Formula  Symmetry  Theory  Result  expt.
SrCo(AsO4)(OH)  P212121  r²SCAN+U  maximum sphere-projected spin moment 2.55 μB; mean spin splitting ⟨ΔE_s⟩ of the filled bands (topmost 1 eV) 0.007 eV; mean spin-splitting energy over the first 1 eV of the unoccupied bands 0.025 eV; total energy of the lowest non-AM ordering minus that of the lowest AM ordering 0.1 meV per magnetic atom  -
Sc2FeSn6  Cmmm  r2SCAN meta-GGA  maximum sphere-projected spin moment 2.48 μB  -
Zr2Fe3Cu  P63/mmc  r2SCAN meta-GGA  maximum sphere-projected spin moment 2.45 μB; total energy of the lowest non-AM ordering minus that of the lowest AM ordering -298 meV per magnetic atom  -
TiCrGaC  P63mc, no. 186  r2SCAN meta-GGA  maximum sphere-projected spin moment 1.49 μB; total energy of the lowest non-AM ordering minus that of the lowest AM ordering -10 meV per magnetic atom  -
antiperovskite Mn3PdN  -  r2SCAN meta-GGA  maximum sphere-projected spin moment 3.32 μB  -
CrMn2Si6  C222, no. 21  r2SCAN meta-GGA  maximum sphere-projected spin moment 1.47 μB  -
Zr2Mn4Fe3C3  C2/c, no. 15  r2SCAN meta-GGA  maximum sphere-projected spin moment 2.88 μB; total energy of the lowest non-AM ordering minus that of the lowest AM ordering -72 meV per magnetic atom  -
CsGdS4  P4/nbm, no. 125  r²SCAN+rVV10  maximum sphere-projected spin moment 6.99 μB  -
RbSr2USe5  Immm, no. 71  r²SCAN+rVV10  maximum sphere-projected spin moment 1.26 μB  -
KPdNpSe3  Cmcm, no. 63  r²SCAN+rVV10  maximum sphere-projected spin moment 3.10 μB; total energy of the lowest non-AM ordering minus that of the lowest AM ordering -50 meV per magnetic atom  -
FeC2O4·2H2O  C2/c  r²SCAN+U+rVV10  maximum sphere-projected spin moment 3.50 μB  -
Sc3CoRh2  P-3m1, no. 164  r2SCAN meta-GGA  maximum sphere-projected spin moment 1.34 μB  -
RbFeS2  Immm, no. 71  r²SCAN+rVV10  maximum sphere-projected spin moment 3.21 μB  RbFeS2 (C2/c): ordered moment = 1.83 μB (for Fe, ordered moment quoted from Bronger and co-workers)
KFePuSe3  P21/m  r²SCAN+rVV10  maximum sphere-projected spin moment 4.73 μB  -
Y5CoGa2  Pbam  r2SCAN meta-GGA  maximum sphere-projected spin moment 1.31 μB; total energy of the lowest non-AM ordering minus that of the lowest AM ordering -0.7 meV per magnetic atom  -
NiVTe2  Pmna, no. 53  r²SCAN+rVV10  maximum sphere-projected spin moment 1.72 μB; total energy of the lowest non-AM ordering minus that of the lowest AM ordering -37 meV per magnetic atom  -